DFT results

tetragonal WPd$_2$In in P4/mmm, no. 123 | HSE | computed E$_{gap}$ 0.00 eV
NaLiAu2Pb2Te4 in P2 | PET-MAD-S 1.6 (machine-learned potential) | formation enthalpy -0.55 eV per atom
cubic Rb$_2$LiLuF$_6$ in Fm$\bar{3}$m, no. 225 | GGA-PBEsol (remark: without LO-TO splitting) | maximum zone-center phonon frequency (no LO-TO splitting) 493 cm^-1
half-Heusler ScPtSn | r²SCAN | electronic density of states near the Fermi level (within about 0.2 eV) 0.833 states/eV per atom | average Fermi velocity 3.859 10⁵ m/s | G$_{Hill}$ 43.72 GPa | Young's modulus E in the Hill approximation 116.8 GPa | elastic modulus C$_{11}$ 180.4 GPa | elastic modulus C$_{12}$ 87.78 GPa
tetragonal Zr$_2$Co in I4/mmm, no. 139 | r²SCAN | density 7.136 g/cm^3 | avg. NN distance r$_{NN}$ 2.796 Å | lattice constant a 3.223 Å | cell length c 10.81 Å | average nearest-neighbor distance at the 14-coordinate Zr site 3.120 Å
Mg4SSe2Te in Pmm2 | MS0 | effective mass of electrons 0.27 m_0
tetragonal KGaF$_4$ in P4/mmm, no. 123 | r²SCAN (remark: doubtful: two programs disagree under PBEsol) | directionally averaged hole effective mass (harmonic mean) 1.459 m_0
orthorhombic InAl$_2$N$_3$ in Imm2, no. 44 | GLLB-SC | computed direct gap E$_g$,dir 3.176 eV
rhombohedral PbZn$_4$Se$_2$Te$_3$ in R3m, no. 160 | PBEsol+D3(BJ) (remark: doubtful: it includes the strain energy of another functional's geometry) | formation enthalpy -0.29 eV per atom
Y2C electride in R-3m | PET-OMat-S (machine-learned potential) | volume 22.9 Å3/atom; vs lab value: volume = 22.71 Å³/atom (diffraction)
Ge3Ga3Sb3Se2S in P31m | rVV10 | B$_0$ 33 GPa
rhombohedral Cu$_2$InSnSb$_2$ in R3m, no. 160 | HISS (remark: doubtful: it relaxed to a cell whose proportions differ from the given one's by over 8%) | computed E$_{gap}$ 0.00 eV